Calculated properties

With r2SCAN+rVV10, we obtain for OsScPb₂O₆ (C2/m) a largest atomic magnetic moment of 1.28 μ_B, a magnetisation μ0M of 0.00 T and an energy by which FM order is favored over the best competing order of -92 meV per magnetic atom.
Calculations on HfMnGe (P-62m) with r²SCAN yield a V/N of 16.6 Å3/atom.
With r²SCAN, we obtain for CoPaGe (Pnma) a calculated density of 10.95 g/cc, an energy relative to the most stable decomposition products of -80 meV atom⁻¹ and a cohesion energy of 5.55 eV/atom.
With GGA-PBE, we obtain for Ba2Mn3CuSb4 (I-42d) a V/N of 26.5 Å3/atom.
Calculations on Be₅B₁₂ (P1) with r2SCANh yield a magnetic moment per atom of 0.00 μ_B/atom.
Calculations on MnV2O6 (C2/c) with r2SCAN+U yield a V/N of 14.0 Å3/atom. In experiments on MnV2O6 (C2/m), the volume is 11.39 Å³/atom (diffraction).
Calculations on Os₃V (Pm3̄m) with GGA-PBE yield a V/N of 14.1 Å3/atom.
Calculations on C₈H₈S₃ (P1) with r2SCAN+D4 yield a V/N of 12.2 Å3/atom.